Calculations on LiPO$_{2}$ in P4mm with HSE06@PBE yield a theoretical band gap E$_{g}$ of 1.66 eV.
Calculations on orthorhombic MgSiN$_{2}$ with RPBE yield a theoretical band gap E$_{g}$ of 4.20 eV. Measurements on MgSiN2 (Pna21) find a band gap of 5.6 eV (X-ray emission and absorption).
With PBE0, we obtain for Ba2ZrSnO6 in Fm-3m a theoretical band gap E$_{g}$ of 6.15 eV. In the lab, BaZr0.5Sn0.5O3 (alloy, Pm-3m) shows a band gap of 4.2 eV (UV-vis diffuse reflectance at room temperature).
With PBE+rVV10L, we obtain for MoSTe in P3m1 (+0.5% isotropic strain within the (0001) plane) a theoretical band gap E$_{g}$ of 0.00 eV.
With B3LYP, we obtain for Ga4Se3S in P3m1 a theoretical band gap E$_{g}$ of 2.08 eV.
With DFT (LDA), we obtain for ZrSi$_{4}$GeN$_{8}$ in I$\bar{4}$ (+1.6% isotropic strain within the (001) plane) a theoretical band gap E$_{g}$ of 2.23 eV.
With GW (G0W0@PBE), we obtain for alpha-GaN a theoretical band gap E$_{g}$ of 3.12 eV. Experimentally, it has a band gap of 3.5 eV (hexagonal, 0 K).
Calculations on TaNbO5 in Cm (-0.75% biaxial strain in the (001) plane) with HSE06@PBE yield a theoretical band gap E$_{g}$ of 4.74 eV.